Calculated properties

[SevenNet-0 (machine-learned potential)] W3MoO12 [Pmm2], -1.5% uniaxial strain along [010]: volume = 14.4 Å³ per atom
[DFT-PBEsol] Co2Ni3Si10 [I4/mmm], -1.5% biaxial strain in the (001) plane: lattice constant a = 3.722 Å, lattice constant c = 27.17 Å, density = 5.070 g/cm³, mean distance to the nearest neighbour = 2.282 Å, shortest distance from Co to its first shell of neighbours = 2.261 Å, longest distance from Co to its first shell of neighbours = 2.314 Å
[DFT (LDA)] Co2Au3In3 [P3m1], -3% uniaxial strain along [0001]: density of states within about 0.2 eV of the Fermi level = 0.513 states/eV per atom, spin polarisation near the Fermi level = -25.36 %, largest spin moment on one atom = 1.595 μB, uniaxial stress, positive in tension = -1.087 GPa
[optB88-vdW] Cr3CoPdNi [P4mm] (remark: doubtful): net moment = 0.77 μB per atom
[PBE+D3(BJ)] KAgSnF6 [F-43m] (remark: doubtful): hole mass (harmonic mean over directions) = 2.298 m_e
[DFT (LDA)] SrCaS2 [R-3m]: volume = 23.7 Å³ per atom
[DFT-r2SCAN] trigonal K3NaSe2O8: lattice constant a = 5.840 Å, lattice constant c = 7.478 Å, density = 3.204 g/cm³, mean distance to the nearest neighbour = 1.914 Å, shortest distance from Na to its first shell of neighbours = 2.354 Å, longest distance from Na to its first shell of neighbours = 2.354 Å [experimental value: a = 5.906, c = 7.552 Å (diffraction)]
[PET-OMAD-S (machine-learned potential)] In2GaN2Sb [P3m1]: lowest optical phonon at the zone centre (negative if imaginary) = 28.68 cm⁻¹
[DFT-r2SCAN] Si2CGe [R3m], +1% biaxial strain in the (0001) plane: density of states within about 0.2 eV of the Fermi level = 0.162 states/eV per atom
[DFT (LDA)] Ge4SnC3 [P3m1], +0.5% biaxial strain in the (0001) plane: computed band gap = 0.00 eV
[Stillinger-Weber (force field)] WTe2, sheet, +1.6% biaxial strain in its plane: energy relative to the unstrained cell = 5.913 meV/atom, mean in-plane stress, positive in tension = 1.556 N/m
[PBE+D3(BJ)] MgZnO2 [Pmn21]: volume = 12.7 Å³ per atom